AlGa₆P₄As₃ (space group R3m)
functional: WC
harmonic mean of the directional hole effective masses: 0.178 m₀

ZrGe2SiS8 (space group Imm2), at 4 GPa
functional: DFT (LDA)
volume per atom: 18.5 Å³/atom

PdSnTe₂S₂ (space group P2/m)
functional: PET-OMat-S (machine-learned potential)
G_VRH: 16.05 GPa
E_Hill: 40.91 GPa
Poisson's ratio (Voigt–Reuss–Hill average): 0.274
v_L (polycrystal): 2.949 km s⁻¹
polycrystalline shear wave velocity: 1.645 km s⁻¹
θ_D^el: 185.5 K

AlZn₂Li₂Sb (space group R3m)
functional: DFT (LDA)
calculated band-gap energy: 0.00 eV

InAlP2 (space group P-4m2)
functional: PET-OMat-S+D3(BJ) (machine-learned potential)
volume per atom: 22.7 Å³/atom

GeSi2 (space group P-3m1), +1.2% biaxial strain in the (0001) plane
functional: MACE-MPA-0 (machine-learned potential)
lowest optical phonon frequency at Γ (imaginary shown as negative): 79.38 cm-1

InAlAsSb (space group Pmm2)
functional: DFT-PBEsol
G_VRH: 27.35 GPa
E_Hill: 70.33 GPa
Poisson's ratio (Voigt–Reuss–Hill average): 0.286
empirically estimated Vickers hardness: 4.130 GPa
v_L (polycrystal): 4.301 km s⁻¹

tetragonal IrV
functional: DFT-PBEsol
mean density of states in a window of roughly ±0.2 eV centred on E_F: 1.076 states/eV per atom
mean magnitude of the group velocity on the Fermi surface: 4.496 10⁵ m/s

face-centered cubic Al
functional: revPBE
mean density of states in a window of roughly ±0.2 eV centred on E_F: 0.416 states/eV per atom
mean magnitude of the group velocity on the Fermi surface: 14.31 10⁵ m/s
G_VRH: 27.20 GPa
E_Hill: 72.98 GPa
stiffness matrix element C11: 107.9 GPa
stiffness matrix element C12: 61.24 GPa
lab value: shear modulus 26.1 GPa, Young's modulus 68.9 GPa (fcc), C11 106.43 GPa (fcc, single crystal, 300 K, adiabatic), C12 62 GPa (fcc, single crystal, 298 K)

Y2PbSnO6 (space group R-3), on the lattice of La2PbSnO6
functional: HSEsol
calculated minimum direct energy gap: 4.031 eV

Au (space group Fm3̄m), +1.6% biaxial strain in the (001) plane, other dimensions held
functional: PET-OMAD-S (machine-learned potential)
energy difference ΔE with respect to the unstrained lattice: 8.559 meV/atom
mean in-plane normal stress in the tension-positive convention: 4.844 GPa

Fe₂Cr₂C (space group P4/mmm), +2% uniaxial strain along [001]
functional: DFT-PBE
remark: doubtful: the average over energy may be far from the value at the Fermi level itself, and can even change the other way
mean density of states in a window of roughly ±0.2 eV centred on E_F: 0.902 states/eV per atom

SnS₂, atomically thin sheet, +1% biaxial strain in its plane
functional: DFT-PBE
ionization potential (IP): 6.88 eV

Zn2SeTe (space group P3m1)
functional: PET-OMat-S+D3(BJ) (machine-learned potential)
volume per atom: 25.5 Å³/atom

Ti2NbN3 (space group C2/m)
functional: DFT-PBEsol
formation energy per atom: -1.71 eV per atom

GaBiS₃ (space group R3c)
functional: DFT-r2SCAN
remark: doubtful
relative permittivity ε_r (electronic contribution, averaged over directions): 11.14
direction-averaged n(0): 3.337

rock salt PbTe (space group Fm3̄m)
functional: DFT-r2SCAN
calculated band-gap energy: 1.09 eV
lab value: band gap 0.3 eV (298 K)

NiCo₂Fe (space group P6̄m2)
functional: EAM (force field)
bulk elastic modulus: 166 GPa

NbS₂ (space group P6₃/mmc), at 8 GPa
functional: SCAN
mean density of states in a window of roughly ±0.2 eV centred on E_F: 0.797 states/eV per atom

Co₂TiAs₁₂ (space group C2/c)
functional: DFT-PBE
formation energy per atom: -0.22 eV per atom

CsNC (space group Amm2)
functional: DFT (LDA)
harmonic mean of the directional hole effective masses: 1.764 m₀

Ti₃Ta₂CN₄ (space group Cm)
functional: PET-MAD-S 1.6 (machine-learned potential)
G_VRH: 162.7 GPa
E_Hill: 401.1 GPa

FeRuBi₂O₆ (space group Pmm2)
functional: PBE+U
remark: doubtful
calculated band-gap energy: 0.00 eV

Sr2FeNbO6 (space group P4/mmm)
functional: DFT-PBEsol
remark: doubtful
volume per atom: 12.2 Å³/atom